{"compound": "monoclinic ordered Sn₀.₂₅Si₀.₂₅Ge₀.₅", "space_group": "No. 12", "method": "PET-MAD-S 1.6 (machine-learned potential)", "energy of formation [eV per atom]": 0.06}
{"compound": "trigonal Ga₂AlN₃", "space_group": "No. 156", "system": "neutral antisite Al on the Ga sublattice (Al_Ga) (site 1 of 4), simulation box of 48 atoms", "method": "DFT (PBEsol)", "mean outward shift of the defect site's first shell of neighbours [Å]": -0.043, "largest shift of a host atom [Å]": 0.053}
{"compound": "alpha-PbO2-type SiO₂", "method": "DFT (PBEsol)", "volume [Å³ per atom]": 7.7, "experiment": "SiO2 (P3221): volume 12.55 Å³/atom (diffraction)"}
{"compound": "GaSb", "system": "(110) surface, t_film = 4.4 Å", "method": "DFT (PBE)", "calculated smallest direct gap [eV]": 1.280, "experiment": "bulk GaSb (sphalerite, F-43m): band gap 0.72 eV"}
{"compound": "cubic FeAl", "space_group": "No. 221", "system": "(110) surface, t_film = 8.0 Å", "method": "PET-OMat-S (machine-learned potential)", "surface energy [J/m²]": 1.84}
{"compound": "Ga3AsN2", "space_group": "I-4m2", "method": "DFT (PBEsol)", "energy of formation [eV per atom]": -0.25}
{"compound": "WS2", "space_group": "P63/mmc", "system": "sheet, 2 layers", "method": "rev-vdW-DF2", "ionization potential [eV]": 5.49, "experiment": "WS2 (R3m): ionisation energy 5.74 eV (film, 1 layer)"}
{"compound": "trigonal GaVC₂", "space_group": "No. 156", "system": "(11-20) surface, t_film = 6.7 Å", "method": "DFT (PBE)", "density of states within about 0.2 eV of the Fermi level [states/eV per atom]": 0.480}